LDA run on WTi2VS8 (No. 35), biaxial ε_∥ = +1.2%, (001) plane finished: calculated band gap = 0.0 eV
PBEsol run on TiSi2O6 (No. 21) finished: density = 2.324 g/cm³, mean distance to the nearest neighbour = 1.650 Å, lattice constant a = 5.175 Å, lattice constant b = 9.456 Å, lattice constant c = 5.842 Å, mean distance from the Ti site to its 4 nearest neighbours = 1.803 Å
HSE06 run on double perovskite Ba2MgMoO6 finished: calculated smallest direct gap = 3.467 eV [lab value: band gap = 2.7 eV (powder, diffuse reflectance)]
HSE06 run on Mn2P2S3Se3 (No. 146), biaxial ε_∥ = -0.5%, (0001) plane finished: net magnetic moment = 0.0 μB per atom